formula & space group & case & functional & remark & result & experiment \\
\hline
rock-salt CoO & Fm-3m & - & MS2 & not the ground state & calculated band gap 0.00 eV & - \\
ordered Sn0.5Ge0.5Te & Imma & - & DFT (r2SCAN) & - & calculated band gap 0.00 eV & - \\
TaNb6N7 & P-6m2 & -1.2% biaxial strain in the (0001) plane & MACE-MPA-0 (machine-learned potential) & - & average volume per atom 10.7 Å³/atom & - \\
matlockite (PbFCl) & P4/nmm & under biaxial strain of -1% in the (100) plane & DFT (LDA) & - & E(ε) − E(0) 1.079 meV per atom; mean in-plane stress σ∥ (positive = tensile) -0.928 GPa & - \\
LuBiAl2O6 & P4/mmm & - & revPBE & doubtful & hole effective mass (harmonic mean over directions) 1.108 m_e & - \\
VNbN2 & P-6m2 & - & MACE-MPA-0 (machine-learned potential) & - & formation enthalpy -0.93 eV/atom & - \\
gray tin (Sn) & - & - & DFT (LDA) & without LO-TO splitting & ω_max(Γ) 193 cm^-1 & Sn (diamond cubic (alpha-Sn), Fd-3m): highest zone-centre phonon = 198 cm⁻¹ (film, 300 K, Raman spectroscopy) \\
TaNb5P6 & Imm2 & under biaxial strain of +2.4% in the (010) plane & PET-OMAD-S (machine-learned potential) & - & E(ε) − E(0) 14.06 meV per atom; mean in-plane stress σ∥ (positive = tensile) 5.995 GPa & - \\
δ-TiN & - & under biaxial strain of +1.5% in the (001) plane & MEAM (force field) & - & average volume per atom 9.8 Å³/atom & unstrained TiN (Fm-3m): volume = 9.51 Å³/atom (diffraction) \\
Sc2Ge2Te5 & P-3m1 & under biaxial strain of +2% in the (0001) plane & rev-vdW-DF2 & - & relative change in the (0001) interplanar spacing -1.437 % & - \\
NbWRu2O8 & P2/m & +1.6% biaxial strain in the (100) plane & DFT (r2SCAN) & - & density of states within about 0.4 eV of the Fermi energy 0.549 states/eV per atom & - \\
CdZnSnGeO6 & R3 & sheared by +5.4% between the [0001] and [1-100] axes & HSE06@PBE & - & calculated minimum vertical band gap 3.336 eV & - \\
ordered Hf0.5Zr0.5O2 & Pc & uniaxially strained by +0.5% along [100] & DFT (r2SCAN) & - & E(ε) − E(0) 0.212 meV per atom; uniaxial tensile stress (negative in compression) 1.162 GPa & - \\
ordered CdS0.25Se0.75 & P4/mmm & - & DFT (LDA) & - & density of states within about 0.2 eV of the Fermi energy 0.295 states/eV per atom & - \\
GaAl2As2P & Cm & +3.6% uniaxial strain along [100] & GFN1-xTB (tight binding) & - & E(ε) − E(0) 8.766 meV per atom; uniaxial tensile stress (negative in compression) 3.492 GPa & - \\
In2CO & R-3m & - & PBEsol+D3(BJ) & doubtful & density of states within about 0.4 eV of the Fermi energy 0.180 states/eV per atom & - \\
La2YTiO6 & P3m1 & - & DFT-PBEsol & - & formation enthalpy -3.26 eV/atom & - \\
CoNi3Ag2Sn2 & Pm & - & DFT-PBE & - & net magnetic moment μ 0.22 μB per atom & - \\
SnSi2Ge3 & C222 & - & DFT-PBE & - & average electron effective mass 0.14 m_e & - \\
Pt5AgCu3Al3 & P2/m & under biaxial strain of -2% in the (100) plane & DFT-PBEsol & - & d_max from Ag to its first coordination shell 2.828 Å; relative change in the (100) interplanar spacing 1.976 % & - \\
SrTi2SnS6 & P4/mmm & 4 GPa & DFT-PBEsol & - & density of states within about 0.2 eV of the Fermi energy 0.285 states/eV per atom & - \\
8H-SiC & P63mc & under biaxial strain of +0.8% in the (10-10) plane & EDIP (force field) & - & average volume per atom 10.5 Å³/atom & unstrained SiC (8-layer polytype, P63mc): volume = 10.34 Å³/atom (diffraction) \\
ordered Sn0.25Si0.75O2 & P2/m & uniaxially strained by -0.75% along [001] & DFT-PBEsol & - & average electron effective mass 0.41 m_e & - \\
CoAg & P4/mmm & - & DFT-PBEsol & - & formation enthalpy 0.47 eV/atom & - \\